1. NiY2GeO6 in R-3: PBEsol+U V/N 11 Å³ per atom
2. HgMg3S2Se2 in Pmm2: r²SCAN wavenumber of the lowest-lying optical phonon at the Brillouin zone centre (negative if imaginary) 29.03 cm⁻¹
3. Pb4SnS4Se in R-3m, -1% biaxial strain in the (0001) plane: vdW-DF-cx strain-induced change in total energy 1.328 meV/atom, mean biaxial stress (tension positive) -0.797 GPa
4. Hf4GaSi in I422: r²SCAN (remark: without LO-TO splitting) top zone-centre optical mode 312 cm⁻¹
5. InGaY2N4 in R3m, +2.4% uniaxial strain along [11-20]: PET-OMAD-S+D3(BJ) (machine-learned potential) V/N 15 Å³ per atom
6. SnCSi6 in Pmm2: HSEsol V/N 18 Å³ per atom
7. HgZn3Se2Te2 in Cm: PET-OMAD-S (machine-learned potential) K0 51 GPa
8. NaBaAgSnTe4 in I-4: PET-OMAD-S (machine-learned potential) V/N 34 Å³ per atom
9. GaSnSe3 in P-31m: r²SCAN+D3(BJ) ΔHf -0.4 eV/atom
10. GeAsSe in Pnna, -1.5% biaxial strain in the (001) plane: HSE06+D3(BJ) theoretical bandgap energy 2.5 eV
11. Ga3Al2BAs6 in P3m1, -0.8% biaxial strain in the (0001) plane: GGA-PBEsol wavenumber of the lowest-lying optical phonon at the Brillouin zone centre (negative if imaginary) 39.92 cm⁻¹
12. HfTi2GeO8 in Pmmm: r²SCAN-L V/N 11 Å³ per atom
13. AlBP2 in P-4m2, at 12 GPa: TPSSh theoretical bandgap energy 0.9 eV
14. MnCo2Al in Fm-3m: HISS density of states within about 0.2 eV of the Fermi energy 0.232 states/eV per atom, spin polarization ratio near the Fermi energy 1.42 %, largest on-site spin moment 4.163 Bohr magnetons
15. BaSr2ZrAl2O9 in P-3m1: GGA-PBEsol density of states within about 0.4 eV of the Fermi energy 0.632 states/eV per atom, G_VRH 80.80 GPa, Hill Young's modulus EH 206.6 GPa, stiffness matrix element C11 262.4 GPa, stiffness matrix element C12 104.2 GPa, stiffness matrix element C13 100.8 GPa
16. CuTe2 in Pnnm: HISS theoretical bandgap energy 0.0 eV [measured: CuTe2 (Pa-3): band gap 0 eV (a metal, no gap)]
17. SrLaAg2As2 in P-3m1: GGA-PBEsol density of states within about 0.2 eV of the Fermi energy 0.389 states/eV per atom, G_VRH 35.43 GPa, Hill Young's modulus EH 90.26 GPa, stiffness matrix element C11 140.3 GPa, stiffness matrix element C12 54.78 GPa, stiffness matrix element C13 42.74 GPa
18. Zn4SSe2Te in Pmm2, +3.6% shear strain between [100] and [010]: MS0 strain-induced change in total energy 2.899 meV/atom, shear component of the stress tensor 0.839 GPa
19. Heusler HfPd2Al in Fm-3m: HSE theoretical bandgap energy 0.0 eV [measured: band gap 0 eV (L2_1, a metal, no gap)]
20. Be4Si3CN8 in C2, -3.6% uniaxial strain along [001]: GGA-PBEsol (remark: without LO-TO splitting) top zone-centre optical mode 1058 cm⁻¹
21. MgZrRhCu in F-43m: GGA-PBEsol density of states within about 0.2 eV of the Fermi energy 0.724 states/eV per atom, mean carrier speed at the Fermi energy 4.594 10⁵ m/s, G_VRH 42.54 GPa, Hill Young's modulus EH 115.4 GPa, stiffness matrix element C11 168.1 GPa, stiffness matrix element C12 116.5 GPa
22. CsNaS in R-3m: RS-DDH theoretical minimum direct band gap 3.888 eV
23. hcp Co: PBEsol+SOC density of states within about 0.2 eV of the Fermi energy 0.864 states/eV per atom, largest on-site spin moment 1.582 Bohr magnetons, largest orbital moment magnitude on any atom 0.071 Bohr magnetons [measured: ordered moment 1.71 μB (powder, for Co)]
24. Ga4NPSbAs in I-4: GGA-PBEsol Debye characteristic temperature from elastic data 367.2 K